We ran r²SCAN on K2Pd3As (space group R-3m) and found that its volume per atom is 20 A^3/atom.
We ran r2SCAN+rVV10 on GeTe3 (space group C2/m) and found that its volume per atom is 29 A^3/atom.
When orthorhombic thallium chloride (space group Cmcm) is calculated with r2SCAN+rVV10, the volume per atom is 29 A^3/atom. Experiment gives TlCl (Pm-3m) a volume of 29.68 Å³/atom (diffraction).
When monoclinic Ir2BaGe2 (space group P2_1/c) is calculated with r2SCAN+rVV10, the volume per atom is 22 A^3/atom.
When monoclinic CsAs4O6F (space group C2/m) is calculated with HSE06+D3, the volume per atom is 18 A^3/atom.
When orthorhombic Rh2BaB2 (space group Fddd) is calculated with GGA-PBEsol, the volume per atom is 16 A^3/atom. In experiments on Rh2BaB2 (I4/mmm), the volume is 17.24 Å³/atom (diffraction).
We ran r²SCAN on cubic Zn2AgPd (space group Fm-3m) and found that its volume per atom is 15 A^3/atom.
When orthorhombic MgAc2O4 (space group Cmce) is calculated with r²SCAN, the volume per atom is 15 A^3/atom.
When Y2Ni2I (space group P-6m2) is calculated with r2SCAN+rVV10, the volume per atom is 23 A^3/atom.
We ran r²SCAN on orthorhombic Cu4Er3Ge4 (space group Immm) and found that its volume per atom is 17 A^3/atom. Experimentally, it has a volume of 17.19 Å³/atom (diffraction).
When tetragonal Au4Os6Hf8K (space group P4/mmm) is calculated with r²SCAN, the volume per atom is 20 A^3/atom.
We ran r²SCAN on tetragonal lead hafnate (space group I4/m) and found that its volume per atom is 17 A^3/atom. Experimentally, PbHfO3 (Pbam) has a volume of 14.12 Å³/atom (diffraction).
We ran DFT-LDA on monoclinic V4Rh3ScO16 (space group C2/m) and found that its volume per atom is 12 A^3/atom.
When cubic Rh7Mg2Sc2P6 (space group Pn-3m) is calculated with r²SCAN, the volume per atom is 14 A^3/atom.
We ran r²SCAN on Zr2Os3Ir (space group P63/mmc) and found that its volume per atom is 17 A^3/atom.
When hexagonal InTi2B2 (space group P-6m2) is calculated with r²SCAN, the volume per atom is 13 A^3/atom.
We ran r²SCAN on orthorhombic BiCaLi (space group Pnma) and found that its volume per atom is 26 A^3/atom.
When hexagonal PdAcGe (space group P6_3/mmc) is calculated with r²SCAN, the volume per atom is 25 A^3/atom.
We ran r²SCAN on orthorhombic Cu9Rb2S6 (space group Pmm2) and found that its volume per atom is 18 A^3/atom.
We ran r2SCAN+rVV10 on trigonal Mg2PbI6 (space group P-31m) and found that its volume per atom is 37 A^3/atom.
When spinel Rh2MgO4 is calculated with r2SCAN+rVV10, the volume per atom is 11 A^3/atom. In the lab, it shows a volume of 11.08 Å³/atom (diffraction).
When tetragonal SnHgTl2S4 (space group I-42m) is calculated with r2SCAN+rVV10, the volume per atom is 25 A^3/atom.
When TiRh2Cu (space group P4/mmm) is calculated with r²SCAN, the volume per atom is 13 A^3/atom.
When cubic PaFrO3 (space group Pm-3m) is calculated with r2SCAN+rVV10, the volume per atom is 18 A^3/atom.
When monoclinic thorium tritelluride (space group P2_1/m) is calculated with r2SCAN+rVV10, the volume per atom is 36 A^3/atom.
We ran GGA-PBE on rock-salt lanthanum phosphide and found that its volume per atom is 28 A^3/atom. Experimentally, it has a volume of 27.18 Å³/atom (diffraction).
We ran r²SCAN on trigonal Zr4Hg2BiN3 (space group P-3m1) and found that its volume per atom is 17 A^3/atom.
We ran r²SCAN on rhombohedral LaRbS2 (space group R-3m) and found that its volume per atom is 31 A^3/atom. Experiment gives it a volume of 30.54 Å³/atom (293 K, diffraction).
We ran r²SCAN on beta-MgPd3 (space group Pm-3m) and found that its volume per atom is 15 A^3/atom.
We ran r²SCAN on Rh5Te (space group P4/nmm) and found that its volume per atom is 17 A^3/atom.
When tetragonal OsWSi3 (space group I4mm) is calculated with r²SCAN, the volume per atom is 13 A^3/atom.
We ran r2SCAN+rVV10 on Ag2S (space group Cmcm) and found that its volume per atom is 19 A^3/atom. Experiment gives Ag2S (P21/c) a volume of 17.97 Å³/atom (diffraction).